| crystal | space group | expt. | method | result |
|---|---|---|---|---|
| Cu3Au-type Rh3Hf | - | melting point = 2278 K (quoted from Okamoto's review of the experimental Hf-Rh phase diagram) | r²SCAN | density of states within about 0.2 eV of the Fermi energy 0.787 states/eV per atom; ⟨v_F⟩ 4.710 10⁵ m/s; melting point 2222 K |
| Ga2Cu | P4/mmm | - | WC | density of states within about 0.2 eV of the Fermi energy 0.355 states/eV per atom |